Computed values

formula	symmetry	system	measured	functional	remark	result
hexagonal MnS (manganese monosulfide)	No. 194	-	MnS (Fm-3m): ordered moment = 4.54 μB (for Mn, at 4.2 K, by neutron diffraction)	DFT (PBE)	-	max. atomic spin moment m$_{s}$ 3.101 μ_B
orthorhombic Li$_{3}$AuNi$_{2}$O$_{4}$	No. 70	-	-	PBE+U	-	max. atomic spin moment m$_{s}$ 1.680 μ_B
hexagonal Zr$_{2}$VMo$_{3}$	No. 194	-	-	DFT (PBE)	-	max. atomic spin moment m$_{s}$ 0.000 μ_B
TiNiSi	F-43m	on the lattice of VNiSi	-	DFT (r2SCAN)	-	max. atomic spin moment m$_{s}$ 0.000 μ_B
orthorhombic TiCrO$_{2}$Br$_{2}$	No. 25	-	-	HSEsol	-	max. atomic spin moment m$_{s}$ 2.589 μ_B
AgVSi2O6	C2/c	-	-	PBE+U	-	max. atomic spin moment m$_{s}$ 1.900 μ_B
rhombohedral Mn$_{2}$P$_{2}$S$_{3}$Se$_{3}$	No. 146	-	MnPS1.5Se1.5 (alloy, layered rhombohedral, MnPSe3 type, R-3): ordered moment = 4.37 μB (for Mn, 15 K, neutron magnetic PDF)	r²SCAN+rVV10	-	max. atomic spin moment m$_{s}$ 4.376 μ_B
cubic Ni$_{20}$Sn$_{3}$C$_{6}$	No. 225	-	-	DFT (PBE)	-	max. atomic spin moment m$_{s}$ 0.000 μ_B
YCrO3	Pnma	-	ordered moment = 2.96 μB (for Cr, 4.2 K)	PBE+U	not the ground state	max. atomic spin moment m$_{s}$ 2.914 μ_B
tetragonal RbMnBi	No. 129	-	ordered moment = 4.24 μB (powder, for Mn, 4.2 K, neutron diffraction)	LAK	-	max. atomic spin moment m$_{s}$ 4.361 μ_B
orthorhombic Mn$_{2}$SSe	No. 21	shear strain of +2.25% between the [001] and [100] directions	-	RPBE	-	max. atomic spin moment m$_{s}$ 4.210 μ_B
rhombohedral Cd$_{3}$Co$_{3}$B$_{4}$O$_{12}$	No. 146	-	-	PBE+U	-	max. atomic spin moment m$_{s}$ 2.720 μ_B
Ca3MnGe2O8	C2/c	-	-	DFT (r2SCAN)	-	max. atomic spin moment m$_{s}$ 4.550 μ_B
hexagonal Sc$_{3}$Fe$_{2}$CoSn$_{3}$	No. 189	-	-	DFT (PBE)	-	max. atomic spin moment m$_{s}$ 1.930 μ_B
cubic PbNdZnTaO$_{6}$	No. 216	under an applied pressure of 5 GPa	-	LAK	-	max. atomic spin moment m$_{s}$ 2.947 μ_B
orthorhombic TiVO$_{4}$	No. 31	-	-	DFT (PBEsol)	-	max. atomic spin moment m$_{s}$ 0.627 μ_B
monoclinic W$_{2}$CoZn$_{2}$O$_{8}$	No. 15	-	-	PBE+U	-	max. atomic spin moment m$_{s}$ 2.730 μ_B
RbK3V2F12	P-4m2	-	-	DFT (r2SCAN)	-	max. atomic spin moment m$_{s}$ 0.960 μ_B
Y3Co8Sn4	P63mc	-	-	DFT (PBE)	-	max. atomic spin moment m$_{s}$ 1.370 μ_B
orthorhombic Na$_{3}$Li$_{2}$FeO$_{4}$	No. 31	-	-	PBE+U	-	max. atomic spin moment m$_{s}$ 4.140 μ_B
tetragonal Mn$_{2}$BiCl	No. 99	-	-	rev-vdW-DF2	-	max. atomic spin moment m$_{s}$ 3.392 μ_B
monoclinic Cr$_{2}$F$_{5}$ (chromium(II,III) fluoride)	No. 15	-2.25% axial strain along [010] at fixed cross-section	unstrained Cr2F5 (C2/c): ordered moment = 3.59 μB (for Cr, 2 K, neutron powder diffraction)	DFT (PBE)	-	max. atomic spin moment m$_{s}$ 3.609 μ_B; E$_{strained}$ − E$_{unstrained}$ 3.598 meV/atom; stress along the uniaxial loading direction (positive for tension) -3.044 GPa
FeCoF4	Cmmm	-2.4% uniaxial strain along [010], other dimensions held	-	SCAN	-	max. atomic spin moment m$_{s}$ 3.689 μ_B
tetragonal Cs$_{2}$CoP$_{2}$O$_{7}$	No. 113	-	-	DFT (r2SCAN)	-	max. atomic spin moment m$_{s}$ 2.700 μ_B
monoclinic TlCrV$_{2}$O$_{8}$	No. 11	-	-	DFT (r2SCAN)	-	max. atomic spin moment m$_{s}$ 1.140 μ_B
La2RuAlO6	P4/mmm	at 4 GPa	-	DFT (PBE)	doubtful	max. atomic spin moment m$_{s}$ 0.318 μ_B
orthorhombic KFeCl$_{3}$	No. 62	-	ordered moment = 4.1 μB (for Fe, 4.2 K, neutron diffraction)	DFT (PBEsol)	-	max. atomic spin moment m$_{s}$ 3.408 μ_B
TiHf2NbO8	Pmmm	-1.2% biaxial strain in the (100) plane	-	SCAN	-	max. atomic spin moment m$_{s}$ 0.414 μ_B
MgMnF4	Cmmm	-	-	LAK	-	max. atomic spin moment m$_{s}$ 4.631 μ_B
VPtS2Se2	-	sheet	-	hybrid DFT (HSE06)	-	max. atomic spin moment m$_{s}$ 1.266 μ_B
tetragonal ZrNi$_{4}$P$_{2}$	No. 136	-	-	DFT (PBE)	-	max. atomic spin moment m$_{s}$ 0.000 μ_B
Lu6Co2Al	Immm	-	-	DFT (PBE)	-	max. atomic spin moment m$_{s}$ 0.000 μ_B